DFT results

crystal, space group, case, method, calculated band gap E_g [eV], measured
In5Sn7, I4mm, -, LAK, 0.00, -
wurtzite AlN, P63mc, +1.2% uniaxial strain along [0001], DFT (PBEsol), 4.12, "unstrained AlN (wurtzite, P63mc): band gap 6.0 eV (300 K)"
monoclinic InN4Sc3, "C2/m, no. 12", external pressure of 6 GPa, PBE+D2, 1.01, -
WSSe, P-3m1, -, DFT (r2SCAN), 0.84, "WSSe (P3m1): optical gap 1.9 eV (film, 1 layer, 0 K, photoluminescence)"